Simulation summary

DFT-PBEsol gives Pd₃IrPt₂Ge₃ in Pm, monoclinic (+1.5% biaxial strain in the (010) plane) a calculated band gap of 0.00 eV.
GW (G₀W₀@PBE) gives wurtzite MgO in P6₃mc, hexagonal (+0.8% uniaxial strain along [0001]) a calculated band gap of 5.69 eV. In the lab, unstrained MgO (Fm-3m) shows a band gap of 7.8 eV (direct).
HSE06@PBE gives KRbAu₂O₄ in Amm2, orthorhombic (-1% biaxial strain in the (001) plane) a calculated band gap of 3.23 eV.
HSE03 gives ScInBi₂O₆ in R3, rhombohedral (+6.75% shear strain between [0001] and [11-20]) a calculated band gap of 3.87 eV.
PBE0 gives Ba₂ScNbO₆ in Fm3̄m, cubic (on the lattice of Ba2YNbO6) a calculated band gap of 4.71 eV.
PBE+D3(BJ) gives BaPbSn₂O₆ in Pmm2, orthorhombic (at 16 GPa) a calculated band gap of 1.54 eV.
DFT-PBE predicts that W2TiRuO8 in P2/m has a calculated band gap of 0.00 eV.
PW91 predicts that LaAuIn in P6̄2m, hexagonal has a calculated band gap of 0.00 eV.
HSE06@PBE gives AlB₂N₃ in Cm, monoclinic (at 3 GPa) a calculated band gap of 4.34 eV.
mBJ gives 4H-SiC in P63mc (started as P63mc) a calculated band gap of 3.18 eV. As measured, it has a band gap of 3.2 eV (4H, scanning tunnelling spectroscopy).
BLYP gives Zr₂TiN₃ in C2/m, monoclinic a calculated band gap of 0.00 eV.
vdW-DF-cx gives HfSiN in Cmmm a calculated band gap of 0.00 eV.
HSE06@PBE gives alpha-cristobalite SiO₂ (-1% uniaxial strain along [001]) a calculated band gap of 7.42 eV. Experiment gives unstrained SiO2 (phase not stated) a band gap of 9.0 eV (indirect).
DFT-HSE06 predicts that OsRuAs4 in P2/m (+1.5% uniaxial strain along [001], other dimensions held) (remark: doubtful: the step to a band edge, which was taken from another method's bands, may not hold here) has a calculated band gap of 1.14 eV.
PBE0@PBE predicts that ordered In₀.₇₅Al₀.₂₅N in Pm, monoclinic (+2% uniaxial strain along [100], other dimensions held) has a calculated band gap of 1.83 eV.
HSE06@PBE predicts that Sn₂SiGeO₈ in Immm, orthorhombic (-2.25% biaxial strain in the (001) plane) has a calculated band gap of 3.95 eV.